{"formula": "Ni2 Pt1 Ru1 Si2", "sg": "P4mm, no. 99", "xc": "MVS", "calculated band gap [eV]": 0.00}
{"formula": "La4 Se3 Sn1", "sg": "I4/mmm, no. 139", "case": "+0.8% uniaxial strain parallel to [100]", "xc": "r²SCAN+SOC", "calculated band gap [eV]": 0.00}
{"formula": "Ca1 S1 Se2 Zn2", "sg": "I-4m2, no. 119", "xc": "PET-OMAD-S (machine-learned potential)", "volume [Å³/atom]": 24.6}
{"formula": "Ge3 S1 Se1 Te1", "sg": "Cm, no. 8", "xc": "DFT-PBEsol", "lattice constant a [Å]": 7.079, "lattice constant b [Å]": 3.962, "lattice constant c [Å]": 9.626, "density [g/cm³]": 5.617, "mean distance to the nearest neighbour [Å]": 2.615, "β of the conventional cell [°]": 91.09}
{"formula": "As2 Ga1 N2 Sb3", "sg": "Amm2, no. 38", "xc": "DFT-PBEsol", "lowest optical phonon at the zone centre (negative if imaginary) [cm⁻¹]": -150.1}
{"formula": "As2 Bi1 Y3", "sg": "P-3m1, no. 164", "xc": "DFT-PBEsol", "remark": "without LO-TO splitting", "highest zone-center phonon [cm-1]": 199}
{"formula": "Sr4CdHgAs4", "sg": "Cm", "xc": "DFT-r2SCAN", "lowest optical phonon at the zone centre (negative if imaginary) [cm⁻¹]": 46.28}
{"formula": "As1 Ba3 H3 Mg3 Sb2", "sg": "R3, no. 146", "xc": "DFT-HSE06", "density [g/cm³]": 4.540, "mean distance to the nearest neighbour [Å]": 2.321, "lattice constant a [Å]": 8.078, "lattice constant c [Å]": 15.65, "mean distance from the Sb site to its 3 nearest neighbours [Å]": 2.805}
{"formula": "Cu5 Ni1 Pt2", "sg": "I4/mmm, no. 139", "case": "-2% (100) biaxial strain", "xc": "HSEsol", "volume [Å³/atom]": 11.9}
{"formula": "Hf3 In1 Mn2", "sg": "Cmmm, no. 65", "xc": "DFT-PBEsol", "remark": "without LO-TO splitting", "highest zone-center phonon [cm-1]": 231}
{"formula": "Ga1 In1 N5 Sc1 Y2", "sg": "Cm, no. 8", "xc": "DFT-PBEsol", "remark": "without LO-TO splitting", "highest zone-center phonon [cm-1]": 617}
{"formula": "Au1 Cu1 In2 S4", "sg": "I-4, no. 82", "xc": "HLE17", "calculated smallest direct gap [eV]": 0.586}
{"formula": "Be3 Se1 Te4 Zn2", "sg": "R3m, no. 160", "xc": "DFT-PBEsol", "electron effective mass [m_e]": 0.18}
{"formula": "MoN", "sg": "P63/mmc", "case": "+1% uniaxial strain along [0001], other dimensions held", "xc": "DFT-HSE06", "calculated band gap [eV]": 0.00, "lab value": "unstrained MoN (phase not stated): band gap = 0 eV (a metal, no gap)"}
{"formula": "β-Ti3Au", "xc": "HISS+SOC", "volume [Å³/atom]": 16.2, "lab value": "volume = 16.54 Å³/atom (diffraction)"}
{"formula": "Ca1 Pt2 Y1", "sg": "P4/mmm, no. 123", "case": "-0.75% uniaxial strain parallel to [001]", "xc": "DFT-HSE06", "volume [Å³/atom]": 21.4}
{"formula": "rhombohedral LaAlO3", "xc": "PET-OMAD-S (machine-learned potential)", "volume [Å³/atom]": 11.0, "lab value": "volume = 10.85 Å³/atom (diffraction)"}
{"formula": "S3 Se3 Sn5 Zn1", "sg": "R3, no. 146", "xc": "DFT-r2SCAN", "density [g/cm³]": 4.449, "mean distance to the nearest neighbour [Å]": 2.605, "lattice constant a [Å]": 8.412, "lattice constant c [Å]": 18.12, "mean distance from the Sn site to its 4 nearest neighbours [Å]": 2.861}
{"formula": "Ge1 O4 Ti1", "sg": "C2221, no. 20", "xc": "DFT (LDA)", "remark": "doubtful: it includes the strain energy of another functional's geometry", "formation energy [eV/atom]": -2.49}
{"formula": "Al1 Ti2", "sg": "Immm, no. 71", "xc": "PBEsol+SOC", "density of states within about 0.2 eV of the Fermi level [states/eV per atom]": 0.803, "mean Fermi velocity [10⁵ m/s]": 2.458}
{"formula": "Po2 Rb3 Se2 Ta1", "sg": "Fmm2, no. 42", "xc": "DFT-r2SCAN", "electron effective mass [m_e]": 0.96}
{"formula": "AlGaSe4", "sg": "P1", "xc": "r²SCAN+D3(BJ)", "volume [Å³/atom]": 25.8}
{"formula": "Ta2AlSn3", "sg": "Fmm2", "xc": "DFT-PBEsol", "calculated band gap [eV]": 0.00}
{"formula": "Hf2ZrS3Se3", "sg": "P3m1", "case": "at 0.5 GPa", "xc": "r²SCAN+D3(BJ)", "lowest optical phonon at the zone centre (negative if imaginary) [cm⁻¹]": 20.39}
{"formula": "Ni1 Sc1 Sn1", "sg": "F-43m, no. 216", "xc": "MACE-MPA-0 (machine-learned potential)", "longitudinal speed of sound in a polycrystal [km/s]": 4.519, "transverse speed of sound in a polycrystal [km/s]": 2.303, "elastic Debye temperature [K]": 284.5}
{"formula": "orthorhombic GeSe", "case": "-1% (001) biaxial strain", "xc": "DFT-r2SCAN", "calculated band gap [eV]": 1.04, "lab value": "unstrained GeSe (orthorhombic, Pnma): band gap = 1.1 eV (indirect)"}
{"formula": "As1 N1 Sr2 Zn1", "sg": "P21/m, no. 11", "xc": "PBEsol+D3(BJ)", "remark": "doubtful: it includes the strain energy of another functional's geometry", "formation energy [eV/atom]": -0.91}
{"formula": "F6 Li2 Mo1 Na1", "sg": "R-3, no. 148", "case": "+3% uniaxial strain parallel to [0001]", "xc": "DFT-HSE06", "calculated band gap [eV]": 4.44}
{"formula": "Al4 Ga1 N1 P4", "sg": "P1, no. 1", "xc": "DFT-PBEsol", "volume [Å³/atom]": 17.9}
{"formula": "EuFeCoP2", "sg": "I-4m2", "xc": "rMS-RPBEl", "volume [Å³/atom]": 15.2}
{"formula": "Cu1 Ni1 Y1 Zn1", "sg": "R3m, no. 160", "xc": "DFT-r2SCAN", "lattice constant a [Å]": 4.154, "lattice constant c [Å]": 13.54, "density [g/cm³]": 6.807, "mean distance to the nearest neighbour [Å]": 2.516}
{"formula": "Mo1 O6 Rb1 S1", "sg": "P312, no. 149", "xc": "PBEsol+DMFT", "largest lasting moment of a d shell in the paramagnet [μB]": 0.850, "largest instantaneous moment of a d shell [μB]": 1.651}